Computed values

r2SCAN+rVV10 predicts that VRuIrGa (space group F-43m) (at 4.5 GPa) has a volume per atom of 13 Å^3/atom.

LDA predicts that orthorhombic dicobalt nitride (space group Pnnm) (+0.8% biaxial strain in the (001) plane) has a volume per atom of 9 Å^3/atom. In experiments on unstrained Co2N (Pnnm), the volume is 9.52 Å³/atom (diffraction).

HISS gives tetragonal Br4I2Rb2Te (space group I4/m) a volume per atom of 39 Å^3/atom.

PET-OMAD-S (machine-learned potential) gives trigonal Br6CdRbY (space group P312) a volume per atom of 37 Å^3/atom.